[DFT-PBEsol] cubic intermetallic HfRuFe₄ (F4̄3m, no. 216): lowest optical phonon at the zone centre (negative if imaginary) = 131.8 cm⁻¹
[DFT-PBEsol] Mg2Si2AsP3 (C2): longitudinal speed of sound in a polycrystal = 6.520 km/s, transverse speed of sound in a polycrystal = 3.392 km/s, elastic Debye temperature = 407.5 K
[DFT-PBEsol] rhombohedral BaB₂HfO₆ (R3̄, no. 148): static dielectric constant = 14.0
[evGW0@r²SCAN] hexagonal SnPbSeTe (P6₃mc, no. 186): theoretical smallest direct gap = 1.250 eV
[DFT (r2SCAN)] orthorhombic intermetallic MoPt (Pmma, no. 51), (010) biaxial strain, ε = -2.4%: lowest optical phonon at the zone centre (negative if imaginary) = 96.16 cm⁻¹
[MS1] NbNiB (P-62m) (remark: doubtful: the average over energy may be far from the value at the Fermi level itself, and can even change the other way): density of states within about 0.2 eV of the Fermi level = 0.374 states/eV per atom
[vdW-DF] tetragonal lanthanum osmium aluminum boride (LaOs₂Al₂B) (P4/mmm, no. 123): formation energy = -0.58 eV per atom
[hybrid DFT (HSE06)] tetragonal intermetallic RhNi₂Mg₃ (P4/mmm, no. 123): volume = 14.1 Å³ per atom
[PET-OMAD-S (machine-learned potential)] rhombohedral intermetallic NbAl₅ (R3̄c, no. 167) (remark: without LO-TO splitting): highest zone-center phonon frequency = 371 cm⁻¹
[HSE06+BSE] trigonal silver dicyanamide (AgC₂N₃): binding energy of the lowest direct exciton = 0.700 eV, energy of the lowest bright exciton = 3.871 eV, refractive index at 589 nm with excitons = 2.108
[DFT-PBEsol] BaZn3In (I4mm): bulk modulus = 49 GPa
[hybrid DFT (HSE06)] tetragonal intermetallic MoNiCu₂ (P4mm, no. 99): bulk modulus = 182 GPa
[hybrid DFT (HSE06)] VRh (Cmmm), +4.5% biaxial strain in the (100) plane, other dimensions held: density of states within about 0.2 eV of the Fermi level = 0.281 states/eV per atom, mean Fermi velocity = 3.227 10⁵ m/s, energy relative to the unstrained cell = 88.91 meV/atom, mean in-plane stress, positive in tension = 21.39 GPa
[SevenNet-l3i5 (machine-learned potential)] MnPt4 (I4/m) (remark: not the ground state): volume = 15.1 Å³ per atom
[DFT-PBEsol] BaSrZn2O4 (Pmn21): shear modulus (Hill average) = 48.43 GPa, Young's modulus (Hill average) = 125.5 GPa, highest zone-centre vibration of the computed cell = 642.5 cm⁻¹, energy of mixing from SrZnO2 and BaZnO2 in the Pnma structure = 10.87 meV/atom, Poisson's ratio (Hill average) = 0.296, longitudinal speed of sound in a polycrystal = 5.253 km/s
[TASK] cubic intermetallic TiMoNbIr (F4̄3m, no. 216), with the lattice vectors of TiTaNbIr: density of states within about 0.2 eV of the Fermi level = 0.551 states/eV per atom, mean Fermi velocity = 3.002 10⁵ m/s
[r²SCAN+D3(BJ)] Bi2Te3-type In₂Te₃ (R3̄m, no. 166), +2.4% [0001] uniaxial strain: lattice constant a = 4.250 Å, lattice constant c = 30.12 Å, density = 6.478 g/cm³, mean distance to the nearest neighbour = 2.929 Å, shortest distance from In to its first shell of neighbours = 2.873 Å, longest distance from In to its first shell of neighbours = 3.151 Å [experimental value: In2Te3 (tetradymite type, R-3m): a = 4.27, c = 29.65 Å (high-pressure phase); unstrained In2Te3 (β, F-43m): density = 5.73 g/cm³ (300 K)]
[PET-OMat-S (machine-learned potential)] LaMnSbO6 (P312) (remark: without LO-TO splitting): highest zone-center phonon frequency = 651 cm⁻¹
[BEEF-vdW] Ti3HfAl8 (P3m1): density of states within about 0.4 eV of the Fermi level = 0.480 states/eV per atom
[MS1] Ni4CuAgAl6 (C2/m): theoretical band gap = 0.00 eV
[hybrid DFT (HSE06)] monoclinic Rb₃NaAuICl₂ (Pm, no. 6), +0.75% [100]/[010] shear strain: theoretical band gap = 3.52 eV
[r²SCAN+SOC] tetragonal intermetallic Ti₂VPt (P4/mmm, no. 123): density of states within about 0.2 eV of the Fermi level = 0.878 states/eV per atom, mean Fermi velocity = 3.537 10⁵ m/s
[optB88-vdW] trigonal indium zirconium fluoride (In₂ZrF₆) (P3̄m1, no. 164): formation energy = -3.11 eV per atom
[DFT (r2SCAN)] α-BiB3O6 (C2): volume = 11.3 Å³ per atom [experimental value: volume = 11.13 Å³/atom (diffraction)]
[DFT-PBEsol] monoclinic zirconium niobium carbide (Zr₃Nb₃C₄) (C2, no. 5): volume = 13.8 Å³ per atom
[DSH] CdHg2S3 (P1): theoretical band gap = 1.75 eV
[DFT (r2SCAN)] rhombohedral ordered In₀.₂₅Ga₀.₂₅Al₀.₅N (R3̄m, no. 166): volume = 9.6 Å³ per atom
[hybrid DFT (HSE06)] cubic InB₃N₄ (P4̄3m, no. 215), (111) biaxial strain, ε = -1%: theoretical band gap = 4.58 eV
[GAM] tetragonal intermetallic IrCuAl₂ (P4/mmm, no. 123): volume = 13.5 Å³ per atom
[RPA@r²SCAN] rhombohedral K₂H₆SiO₆ (R3̄, no. 148): formation energy = -1.64 eV per atom
[SevenNet-0 (machine-learned potential)] tetragonal NaRbSeO₄ (I4̄, no. 82) (remark: without LO-TO splitting): highest zone-center phonon frequency = 816 cm⁻¹
[DFT (LDA)] tetragonal intermetallic Zr₂Ir (I4/mcm, no. 140): density of states within about 0.2 eV of the Fermi level = 1.198 states/eV per atom